First-principles data

When BaHfO2S in P4/mmm is calculated with DFT-PBEsol, the volume per atom is 17.9 Å³ per atom.
We ran EAM (force field) on TaMoCo$_{4}$ in F$\bar{4}$3m and found that its bulk elastic modulus is 182 GPa.
When marcasite FeS2 in Pnnm (-0.8% uniaxial strain along [001]) is calculated with DFT-PBE, the lowest zone-center optical phonon frequency (negative if imaginary) is 217.5 cm-1.
We ran DFT (r2SCAN) on HfTi2Nb3C5N in Cm and found that its volume per atom is 11.0 Å³ per atom.
We ran SevenNet-l3i5 (machine-learned potential) on Ba$_{2}$PCl in R$\bar{3}$m (+1.5% biaxial strain parallel to (10$\bar{1}$0)) and found that its volume per atom is 36.4 Å³ per atom. Measurements on unstrained Ba2PCl (R-3m) find a volume of 35.15 Å³/atom (diffraction).
When Cu$_{2}$MnHfF$_{8}$ in I$\bar{4}$ is calculated with PBE+U, the ΔH$_{f}$ is -2.81 eV atom⁻¹.
We ran HSE06@PBE on Na2TaNbO6 in R3 (-1% biaxial strain in the (0001) plane) and found that its calculated direct band gap is 6.300 eV.
When PbSi$_{11}$ in P3m1 is calculated with MACE-MPA-0 (machine-learned potential), the ΔH$_{f}$ is 0.12 eV atom⁻¹.